Computed values

We ran r2SCAN+D4 on rhombohedral tetraphosphorus nonaoxide (R-3m, rhombohedral) and found that its V/N is 13.0 A^3/atom. When orthorhombic beryllium silicon nitride (Pmc21, orthorhombic) is calculated with r2SCAN, the V/N is 8.3 A^3/atom. Experiment gives BeSiN2 (Pna21) a volume of 8.36 Å³/atom (diffraction). We ran r2SCAN on SrCa3Sn2 (Pn-3m) and found that its V/N is 37.6 A^3/atom. When cubic barium tungsten molybdenum oxide Ba2WMoO6 (Fm-3m, cubic) (non-spin-polarized) is calculated with r2SCAN, the V/N is 13.2 A^3/atom. When Hf4Ir7Si6 (Im-3m) is calculated with PBE, the V/N is 15.5 A^3/atom. When tetragonal thorium oxysulfide (P4/nmm, tetragonal) is calculated with PBE, the V/N is 17.9 A^3/atom. Experimentally, ThOS (P4/nmm) has a volume of 17.62 Å³/atom (100 K, diffraction). When trigonal nickel ruthenium chloride NiRuCl6 (P312, trigonal) is calculated with r2SCAN+U, the V/N is 24.3 A^3/atom. When cubic cesium lithium silver hydride Cs2LiAgH4 (F-43m, cubic) is calculated with HSE06, the V/N is 19.4 A^3/atom. We ran r2SCAN+rVV10 on BaCaGe (Pnma) and found that its V/N is 32.8 A^3/atom. We ran r2SCAN on rhombohedral calcium iron oxide Ca7Fe2O10 (R-3m, rhombohedral) and found that its V/N is 13.2 A^3/atom. When monoclinic Sr2Bi2O2Se3 (C2/m, monoclinic) is calculated with r2SCAN+rVV10, the V/N is 24.2 A^3/atom. Measurements on Sr2Bi2O2Se3 (P21/c) find a volume of 24.33 Å³/atom (295 K, diffraction). We ran HSE06 on tetragonal NaLu2HF6 (I-4, tetragonal) and found that its V/N is 12.2 A^3/atom. When monoclinic lanthanum bismuth antimonide LaBiSb4 (P21/m, monoclinic) is calculated with r2SCAN, the V/N is 32.5 A^3/atom. When ThReOsP2 (I-4m2) is calculated with r2SCAN, the V/N is 17.1 A^3/atom. We ran r2SCAN on cubic rubidium tin hydride Rb2SnH6 (Fm-3m, cubic) and found that its V/N is 17.4 A^3/atom. When (C2N2)(Cl2) (Immm) is calculated with r2SCAN+D4, the V/N is 22.7 A^3/atom. When (C2N2)(Cl2) (Pmmn) is measured, the volume is 21.63 Å³/atom (diffraction).